compound & space group & method & result & experiment \\
\hline
Ga$_2$AlPAs$_2$ & #156 & PET-OMAD-S+D3(BJ) (machine-learned potential) & c$_{44}$ 33.68 GPa & - \\
RhCo & #194 & MACE-MPA-0 (machine-learned potential) & c$_{44}$ 106.3 GPa & - \\
WSiC2 & P63mc & SevenNet-l3i5 (machine-learned potential) & c$_{44}$ 51.92 GPa & - \\
Ti3CrMo2N6 & P-6 & PET-OMat-S (machine-learned potential) & c$_{44}$ 120.8 GPa; highest zone-center phonon frequency of the computed cell 667.0 cm^-1; alloy formation enthalpy from the P$\bar{6}$ parent compounds TiMoN$_2$ and TiCrN$_2$ -4.379 meV/atom & - \\
ScInGa2O6 & P-3m1 & SevenNet-l3i5 (machine-learned potential) & c$_{44}$ 93.07 GPa & - \\
In$_2$AlGaO$_6$ & #146 & MACE-MPA-0+D3(BJ) (machine-learned potential) & c$_{44}$ 50.89 GPa; highest zone-center phonon frequency of the computed cell 653.7 cm^-1; alloy formation enthalpy from the R3 parent compounds InAlO$_3$ and InGaO$_3$ 11.33 meV/atom; Voigt-Reuss-Hill Poisson ratio ν$_{VRH}$ 0.293; polycrystalline longitudinal sound velocity 6.425 km/s; speed of sound (shear waves, polycrystal) 3.474 km/s & - \\
Ta2C & P-31m & PET-MAD-S 1.6 (machine-learned potential) & c$_{44}$ 170.2 GPa; Voigt-Reuss-Hill Poisson ratio ν$_{VRH}$ 0.275; polycrystalline longitudinal sound velocity 5.444 km/s; speed of sound (shear waves, polycrystal) 3.035 km/s; Debye temperature Θ$_D$ from the average sound velocity 420.4 K & - \\
HfGe2TiO8 & I-4 & MACE-MPA-0+D3(BJ) (machine-learned potential) & c$_{44}$ 57.89 GPa & - \\
MnFeGe$_4$ & #97 & PET-OMat-S (machine-learned potential) & c$_{44}$ 48.63 GPa; Voigt-Reuss-Hill Poisson ratio ν$_{VRH}$ 0.228; polycrystalline longitudinal sound velocity 5.119 km/s; speed of sound (shear waves, polycrystal) 3.038 km/s; Debye temperature Θ$_D$ from the average sound velocity 409.1 K & - \\
HfZrSiGeO$_8$ & #119 & SevenNet-l3i5 (machine-learned potential) & c$_{44}$ 81.21 GPa; highest zone-center phonon frequency of the computed cell 921.1 cm^-1; alloy formation enthalpy from the I$\bar{4}$m2 parent compounds HfZrSi$_2$O$_8$ and HfZrGe$_2$O$_8$ 5.869 meV/atom; Voigt-Reuss-Hill Poisson ratio ν$_{VRH}$ 0.312; polycrystalline longitudinal sound velocity 7.310 km/s; speed of sound (shear waves, polycrystal) 3.819 km/s & - \\
PtBi$_2$ & #139 & MACE-MPA-0 (machine-learned potential) & c$_{44}$ 5.54 GPa; Voigt-Reuss-Hill Poisson ratio ν$_{VRH}$ 0.406; polycrystalline longitudinal sound velocity 2.024 km/s; speed of sound (shear waves, polycrystal) 0.806 km/s; Debye temperature Θ$_D$ from the average sound velocity 92.02 K & PtBi2 (cubic beta phase, Pa-3): Debye temperature 199 K (single crystal, calorimetric, relaxation calorimetry) \\
WMoN2 & P3m1 & GGA-PBEsol & c$_{44}$ 49.91 GPa & - \\